First-principles data

Q: What does HISS give for Fe replacing Ni (Fe(Ni)) in hafnium nickel silicide HfNiSi2 (P4/nmm, tetragonal) (1 in 8)?
A: The density of states N(E) averaged over approximately E_F ± 0.4 eV is 0.361 states/eV per atom.

Task: estimate the r2SCAN meta-GGA result for Mn replacing vanadium (Mn(V)) (site 2 of 3) in V-Cr compound V5Cr (Cmmm, orthorhombic) (10% Mn).
Answer: density of states N(E) averaged over approximately E_F ± 0.4 eV 1.123 states/eV per atom

Q: What does r2SCAN+D3(BJ)+SOC give for the lanthanum ruthenium germanide LaRuGe3 (I4mm, tetragonal)?
A: The density of states N(E) averaged over approximately E_F ± 0.4 eV is 0.378 states/eV per atom.

Task: estimate the r2SCAN+rVV10 result for the vanadium sulfide V5S8 (C2/m, monoclinic).
Answer: density of states N(E) averaged over approximately E_F ± 0.4 eV 0.423 states/eV per atom, spin polarization P close to the Fermi level 69.43 % and maximum site-projected spin moment 1.923 Bohr magnetons
Experimentally, V5S8 (C2/m) has an ordered moment of 1.5 μB (for V, neutron diffraction).